Compound & Space group & Theory & Unit-cell edge length a [Å] & Unit-cell parameter c [Å] & Mass per unit volume [g/cm^3] & Mean nearest-neighbor separation [Å] & Average nearest-neighbor distance around K (CN = 8) [Å] & expt. \\
\hline
KTlCl4 & No. 88 & DFT (PBEsol) & 6.914 & 15.12 & 3.540 & 2.575 & 3.207 & a = 6.892, c = 15.327 Å (diffraction) \\